Calculated properties

crystal & space group & case & theory & remark & volume [Å^3/atom] & experimental value \\
\hline
Pd4Sc3Zn2 & C2/m & - & TM & doubtful: the cell isn't fully relaxed & 16.6 & - \\
S2Se4TiZr2 & P3m1 & +2% (0001) biaxial strain & r2SCAN+D3(BJ)-ATM & - & 24.3 & - \\
Ge3MoRu4 & I4/mmm & - & PET-OMat-S (machine-learned potential) & - & 14.3 & - \\
AgHfZr2 & P4/mmm & +1% (110) biaxial strain & PET-MAD-S 1.6 (machine-learned potential) & - & 21.8 & - \\
CIN & R3m & - & r2SCAN+D3(BJ) & - & 25.7 & - \\
Al2S4Sr & I422 & - & PET-MAD-S 1.6 (machine-learned potential) & - & 23.6 & - \\
alpha-Ga4GeO8 & - & +1.5% [010] uniaxial strain & MACE-MPA-0 (machine-learned potential) & - & 11.4 & unstrained Ga4GeO8 (C2/m): volume = 10.84 Å³/atom (diffraction) \\
TiCoSi & P-62m & -3% biaxial strain in the (10-10) plane & DFT (PBEsol) & - & 12.2 & - \\
Ga2LaZn4 & Cmmm & at 10 GPa & DFT (PBEsol) & - & 15.9 & - \\
AuFe4Ti5 & P4/mmm & - & DFT (PBEsol) & - & 13.2 & - \\
Mg6Pt5Rh & Cmmm & -1.5% [010] uniaxial strain & PET-MAD-S 1.6 (machine-learned potential) & - & 15.3 & - \\
CdSbTe2Cl & C2/m & - & DFT (PBEsol) & - & 30.3 & - \\
Ir5MnTi2 & Amm2 & - & DFT (PBEsol) & - & 14.0 & - \\
Fe2PdMn6 & C2/m & -0.8% biaxial strain in the (001) plane & MACE-MPA-0 (machine-learned potential) & not the ground state & 11.9 & - \\
Pt2SnU & P63/mmc & +2.4% (0001) biaxial strain & DFT-LDA & - & 20.9 & - \\
BaCaInO6Ru & F-43m & - & r2SCAN meta-GGA & not the ground state & 13.3 & - \\
Si3Ti2V & Amm2 & +1% (010) biaxial strain & DFT (PBEsol) & - & 13.8 & - \\
K3O4Sb & P-43n & - & r2SCAN meta-GGA & - & 20.6 & - \\
AlNiO3 & R3c & - & r2SCAN meta-GGA & - & 8.7 & - \\
CrK3O8 & I-42m & - & SevenNet-0+D3(BJ) (machine-learned potential) & - & 14.4 & volume = 14.14 Å³/atom (173 K, diffraction) \\
GeNi3SiTi & P-6m2 & at 4 GPa & PET-MAD-S 1.6 (machine-learned potential) & - & 12.2 & - \\
Ag2S3Si & P21/c & +2% [010] uniaxial strain & r2SCAN meta-GGA & - & 21.5 & - \\
BaTi2AlO6 & Cm & -1% uniaxial strain along [001] & DFT (PBEsol) & - & 11.0 & - \\
RbKCu2C4 & P-4m2 & at 2 GPa & PET-OMAD-S (machine-learned potential) & - & 20.5 & - \\